Calculated properties

GGA-PBEsol run on GeSiO₄ (P6̄m2, no. 187), pressurized to 8 GPa finished: calculated electronic band gap = 4.48 eV
PW91 run on Ru-Rh-Co compound RuRh₂Co₃ (P3m1, no. 156) finished: average DOS within approximately ±0.2 eV of the Fermi level = 1.116 states/eV per atom, spin polarisation near the Fermi level = -12.14 %, largest local magnetic moment (spin contribution) = 1.799 μ_B
GGA-PBEsol run on bismuth telluride (Bi₂Te₃), 2D form finished: ionization potential (IP) = 5.38 eV
PET-OMAD-S (machine-learned potential) run on w-BN (P6₃mc, no. 186), uniaxial [112̄0] strain of -1.6% finished: atomic volume = 5.8 Å3/atom; vs measured: unstrained BN (F-43m): volume 5.91 Å³/atom (diffraction)
MACE-MPA-0 (machine-learned potential) run on indium gallium nitride (In₂GaN₃) (P3m1, no. 156) finished: second-order elastic constant C44 = 52.61 GPa, Poisson's ratio from the Hill-averaged bulk and shear moduli = 0.290, empirically estimated Vickers hardness = 8.977 GPa, speed of sound (longitudinal, polycrystalline) = 5.586 km s⁻¹, isotropic aggregate VS = 3.039 km s⁻¹, Debye temperature ΘD from the average sound velocity = 412.2 K
MACE-MPA-0 (machine-learned potential) run on Co-Pd compound Co₃Pd (C2/m, no. 12) (remark: without LO-TO splitting) finished: ω_max(Γ) = 236 cm-1
PET-OMat-S (machine-learned potential) run on palladium niobium sulfide (Pd₃Nb₂S₈) (Pbam, no. 55) finished: lowest optical phonon frequency at Γ (imaginary shown as negative) = 27.29 cm-1
MACE-MPA-0 (machine-learned potential) run on Al₂O₂Se (I4/mmm, no. 139) finished: lowest optical phonon frequency at Γ (imaginary shown as negative) = -136.7 cm-1
DFT-LDA run on Pd₂Se₃S (Pc, no. 7), pressurized to 2 GPa finished: average DOS within approximately ±0.4 eV of the Fermi level = 0.558 states/eV per atom
DFT-LDA run on V-Fe-Co compound VFe₂Co (P4/mmm, no. 123) (remark: doubtful) finished: average DOS within approximately ±0.2 eV of the Fermi level = 1.060 states/eV per atom, mean Fermi velocity ⟨vF⟩ = 2.052 10⁵ m/s, spin polarisation near the Fermi level = -66.59 %, largest local magnetic moment (spin contribution) = 1.659 μ_B
DFT-LDA run on CdZnS2 (R-3m) finished: atomic volume = 17.4 Å3/atom
DFT-LDA run on BaSrCoNiO₅ (Pmmm, no. 47), pressurized to 2 GPa finished: atomic volume = 11.9 Å3/atom